Calculated properties

| Crystal | Symmetry | System | Method | Remark | Highest Γ-point phonon frequency [cm⁻¹] | lab value |
|---|---|---|---|---|---|---|
| Ge1 Si3 | Fmm2, No. 42 | -1% uniaxial strain along [001] | Tersoff (force field) | without LO-TO splitting | 552 | Si0.75Ge0.25 (diamond-type random alloy, Fd-3m): highest zone-centre phonon 502 cm⁻¹ (film, 300 K, Raman scattering) |
| CaLaPd4Ge4 | C2/m | - | PET-OMat-S (machine-learned potential) | without LO-TO splitting | 210 | - |
| ScInO3 | P63/mmc | - | DFT-PBE | without LO-TO splitting | 612 | - |
| zinc-blende cadmium telluride | - | -1% biaxial strain in the (110) plane | PET-OMAD-S (machine-learned potential) | without LO-TO splitting | 147 | unstrained CdTe (F-43m): highest zone-centre phonon 141 cm⁻¹ (Raman scattering) |
| Ti1 W1 | Cmmm, No. 65 | +1.2% uniaxial strain along [001] | PET-MAD-S 1.6 (machine-learned potential) | without LO-TO splitting | 221 | - |
| rutile tungsten dioxide | - | - | DFT-PBEsol | without LO-TO splitting | 749 | - |
| Bi2 Ca1 O4 | Cmcm, No. 63 | - | DFT-PBE | without LO-TO splitting | 487 | - |
| wurtzite indium antimonide | - | -1.6% biaxial strain in the (0001) plane | MACE-MPA-0+D3(BJ) (machine-learned potential) | without LO-TO splitting | 187 | unstrained InSb (F-43m): highest zone-centre phonon 184.8 cm⁻¹ |
| niobium diselenide | R3̄m, No. 166 | - | PBE+D3(BJ) | without LO-TO splitting | 312 | - |
| Al1 Na4 O6 V1 | F222, No. 22 | - | SevenNet-l3i5 (machine-learned potential) | without LO-TO splitting | 650 | - |
| tetragonal tungsten disilicide | - | -1.5% biaxial strain in the (100) plane | revPBE | without LO-TO splitting | 466 | WSi2 (I4/mmm): highest zone-centre phonon 450 cm⁻¹ (film, Raman scattering) |
| Co1 Ge2 Ni3 Si2 | Pm, No. 6 | - | PET-OMat-S (machine-learned potential) | without LO-TO splitting | 374 | - |